crystal & symmetry & system & functional & remark & mean atomic volume [A^3/atom] & measured \\
\hline
wurtzite CdS & - & (0001)-plane biaxial strain: +3% & PBEsol+D3 & - & 24.8 & unstrained CdS (P63mc): volume 25.12 Å³/atom (diffraction) \\
In$_{2}$O$_{3}$ & C2/m, No. 12 & under uniaxial strain of +3% in the [100] direction & r2SCAN+D4 & - & 12.3 & unstrained In2O3 (R-3c): volume 12.61 Å³/atom (diffraction) \\
MgHg4S4Se & R3m & -0.8% biaxial strain in the (0001) plane & PBEsol+D3(BJ) & - & 24.9 & - \\
Y$_{3}$LaBa$_{3}$O$_{9}$ & R3, No. 146 & - & DFT (LDA) & - & 16.9 & - \\
W$_{2}$Ru$_{2}$CN & I$\bar{4}$m2, No. 119 & - & DFT-r2SCAN & - & 11.9 & - \\
MoNaCs$_{2}$F$_{6}$ & Fm$\bar{3}$m, No. 225 & - & DFT-HSE06 & - & 17.7 & - \\
Ni$_{5}$V & F$\bar{4}$3m, No. 216 & - & rMS-RPBEl & - & 11.1 & - \\
Al$_{5}$Ag & Pmmm, No. 47 & - & PET-OMAD-S (machine-learned potential) & - & 16.2 & - \\
SrSeO$_{4}$ & I4$_{1}$/a, No. 88 & - & DFT-PBEsol & - & 13.8 & SrSeO4 (P21/c): volume 14.52 Å³/atom (diffraction) \\
ordered In$_{0.5}$Al$_{0.5}$S & C2, No. 5 & - & PET-MAD-S 1.6 (machine-learned potential) & doubtful: it relaxed to a cell whose proportions differ from the given one's by over 8% & 25.4 & - \\
MoCl$_{6}$ & P$\bar{3}$1m, No. 162 & P = 1.5 GPa & HSE06+D3 & - & 23.8 & - \\
SnAu$_{2}$Cu$_{3}$ & C2/m, No. 12 & - & DFT-HSE06 & - & 15.8 & - \\
ordered In$_{0.2}$Al$_{0.4}$Ga$_{0.4}$P$_{0.2}$As$_{0.8}$ & Cm, No. 8 & - & DFT-HSE06 & - & 23.4 & - \\
As$_{2}$SSe$_{2}$ & R$\bar{3}$m, No. 166 & (0001)-plane biaxial strain: -1.5% & CHGNet 0.3.0+D3(BJ) (machine-learned potential) & - & 21.4 & - \\
Mg2Hf4CN & P-3m1 & - & rev-vdW-DF2 & - & 17.8 & - \\
AlPd$_{2}$Nb & P4/mmm, No. 123 & - & HISS+SOC & - & 15.0 & - \\
ordered Si$_{0.25}$Ge$_{0.75}$ & R3m, No. 160 & - & DFT-r2SCAN & - & 22.1 & - \\
cubic CdO2 & Pa-3 & - & mBEEF & - & 13.0 & - \\
BaSe & P6$_{3}$/mmc, No. 194 & - & DFT-r2SCAN & - & 36.3 & BaSe (Fm-3m): volume 35.94 Å³/atom (diffraction) \\
SnAuCu & I4/mmm, No. 139 & - & DFT-PBEsol & - & 17.7 & - \\
Sr2PtO4 & Cmmm & - & DFT-PBEsol & - & 16.5 & - \\
Al$_{2}$CuIr & Cmme, No. 67 & - & PET-MAD-S 1.6 (machine-learned potential) & - & 13.3 & - \\
Ga$_{4}$P$_{3}$N & R3m, No. 160 & - & GFN1-xTB (tight binding) & - & 20.3 & - \\
YPd2In & Fm-3m & - & MS2 & - & 18.9 & - \\
Zr2SnSe3Te3 & P3m1 & - & DFT (LDA) & - & 27.1 & - \\
ordered Sn$_{0.125}$Ge$_{0.625}$Si$_{0.25}$ & Amm2, No. 38 & - & HISS & - & 23.1 & - \\
HgCd$_{5}$Se$_{3}$Te$_{3}$ & P3m1, No. 156 & - & DFT-PBEsol & - & 31.2 & - \\
RuP$_{4}$ & C222$_{1}$, No. 20 & - & DFT-HSE06 & - & 15.3 & RuP4 (P-1): volume 15.44 Å³/atom (diffraction) \\
Ga2NSb & Pmc21 & at 8 GPa & DFT (LDA) & - & 17.0 & - \\
Zr2CuZn6 & P6/mmm & - & SG4 & - & 15.5 & - \\
NaYO$_{2}$ & C2/m, No. 12 & - & SCAN+rVV10 & - & 13.5 & NaYO2 (C2/c): volume 13.62 Å³/atom (diffraction) \\
rock salt InP & - & - & DFT-r2SCAN & - & 20.8 & InP (F-43m): volume 25.41 Å³/atom (diffraction) \\